According to r2SCAN+U, Li3NiCoO5 (P-1) has an atomic volume of 8.0 Å³ per atom.

According to DFT (PBEsol), triclinic C4MnN4Pt2 (P-1, No. 2) has an atomic volume of 12.1 Å³ per atom.

According to DFT (r2SCAN), rhombohedral Li2Mn3NiO8 (R-3m, No. 166) has an atomic volume of 9.7 Å³ per atom.

According to r2SCAN+rVV10, AgS2Cl6 (P-1) has an atomic volume of 25.1 Å³ per atom.

At the DFT (r2SCAN) level, orthorhombic Eu2PdRh (Pmma, No. 51) shows an atomic volume of 24.3 Å³ per atom.

According to DFT (PBE), tetragonal CoFeY (P4/nmm, No. 129) has an atomic volume of 17.6 Å³ per atom.

At the DFT (r2SCAN) level, MoRePt2 (Pmm2) shows an atomic volume of 14.9 Å³ per atom.

At the r2SCAN+rVV10 level, HgCdTe2 (P-4m2) shows an atomic volume of 34.7 Å³ per atom.

At the DFT (r2SCAN) level, trigonal ordered Hg0.75Cd0.25S (P3121, No. 152) shows an atomic volume of 23.5 Å³ per atom.

According to hybrid DFT (HSE06), monoclinic AsMg2N3 (Cc, No. 9) has an atomic volume of 11.8 Å³ per atom.

At the r2SCAN+rVV10 level, monoclinic Au2K2P2Se6 (C2/m, No. 12) shows an atomic volume of 26.6 Å³ per atom.

According to DFT (PBE), hexagonal BIr2Y (P6222, No. 180) has an atomic volume of 15.9 Å³ per atom.

Experimentally, Pt7Sb4Sm3 (C2/m) has a volume of 20.12 Å³/atom (diffraction). At the DFT (r2SCAN) level, monoclinic Pt7Sb4Sm3 (C2/m, No. 12) shows an atomic volume of 20.6 Å³ per atom.

At the DFT (r2SCAN) level, monoclinic Pb2Pd2Sr (C2/m, No. 12) shows an atomic volume of 25.6 Å³ per atom.

At the DFT (r2SCAN) level, tetragonal Lu3N6Ta2 (I4/mmm, No. 139) shows an atomic volume of 13.2 Å³ per atom.

Experiment gives Ca2Fe2O5 (Pnma) a volume of 12.46 Å³/atom (diffraction). At the DFT (PBE) level, Ca2Fe2O5 (Ima2) shows an atomic volume of 12.6 Å³ per atom.

At the hybrid DFT (HSE06) level, Li2NiFeO4 (P2/m) shows an atomic volume of 8.7 Å³ per atom.

In experiments on YCuS2 (Pnma), the volume is 21.06 Å³/atom (diffraction). According to DFT (r2SCAN), YCuS2 (P212121) has an atomic volume of 20.0 Å³ per atom.

Experimentally, ILuO (P4/nmm) has a volume of 22.80 Å³/atom (293 K, diffraction). At the r2SCAN+rVV10 level, orthorhombic ILuO (Pmmn, No. 59) shows an atomic volume of 25.3 Å³ per atom.

According to r2SCAN+U+rVV10, CrO (Cccm) has an atomic volume of 11.6 Å³ per atom.

According to DFT (r2SCAN), orthorhombic IrMn2 (Pnma, No. 62) has an atomic volume of 13.9 Å³ per atom.

At the DFT (r2SCAN) level, cubic Al2HfOs (Fm-3m, No. 225) shows an atomic volume of 15.6 Å³ per atom.

According to r2SCAN+U+rVV10, V2Br5Cl (P1) has an atomic volume of 26.8 Å³ per atom.

At the DFT (PBE) level, orthorhombic AsCeTe (Pnma, No. 62) shows an atomic volume of 27.5 Å³ per atom.

At the DFT (r2SCAN) level, orthorhombic AlAs2AuK2 (Ibam, No. 72) shows an atomic volume of 24.8 Å³ per atom.

According to DFT (PBE), cubic HoPdSb (F-43m, No. 216) has an atomic volume of 23.7 Å³ per atom.

According to r2SCAN+U, FeBrF2 (P42/mnm) has an atomic volume of 16.4 Å³ per atom.

According to r2SCAN+rVV10, Cs2FeSbSe4 (C2/m) has an atomic volume of 37.4 Å³ per atom.

According to r2SCAN+U, orthorhombic B2MnO4 (C222, No. 21) has an atomic volume of 8.2 Å³ per atom.

According to rev-vdW-DF2, monoclinic BeFO2Sb (P21, No. 4) has an atomic volume of 12.9 Å³ per atom.

According to DFT (PBEsol), triclinic Ba2K2O12W3 (P1, No. 1) has an atomic volume of 20.3 Å³ per atom.

According to r2SCAN+rVV10, Ra2BiI (R-3m) has an atomic volume of 50.3 Å³ per atom.